Calculated properties

At the HSE level, Cu substituting for Ir in MgTaIrZn (F-43m) (1 in 8) (remark: doubtful: it includes the strain energy of another functional's geometry) shows a substitution energy of 2.91 eV.
According to HSE, the Mo10 Ta1(110) surface (C2/m) (12.4 Å thin film) has a work function of 3.91 eV.
At the HSE level, the (010) surface of TaNb3Mo (P-1) (10.3 Å film) shows a computed band gap of 0.00 eV.
At the GGA-PBEsol level, Ag1 Cu1 In2 Se4 (I4̄2m) shows an elastic constant C44 of 25.76 GPa, a Poisson's ratio (Hill average) of 0.360, a longitudinal speed of sound in a polycrystal of 3.783 km/s, a transverse speed of sound in a polycrystal of 1.769 km/s and an elastic Debye temperature of 201.2 K.
At the r2SCAN+D3(BJ) level, Ta5WRu4 (P4/mmm) shows a volume of 15.8 Å³/atom.
According to HSE, Ga3 Ge2 Pt1 Sc2 Y1 (Amm2) has a density of states within about 0.2 eV of the Fermi level of 0.363 states/eV per atom.
According to r2SCAN0, a substitutional arsenic impurity at the phosphorus site (AsP) in Ag3 O4 P1 (R3c) (sublattice concentration 1/8) has a computed widest gap near the Fermi level of 2.975 eV and a computed gap between filled and empty levels of 2.975 eV.
According to r2SCAN+rVV10+SOC, TiTe (P-6m2) has a volume of 21.0 Å³/atom. Measurements on TiTe (P63/mmc) find a volume of 20.34 Å³/atom (diffraction).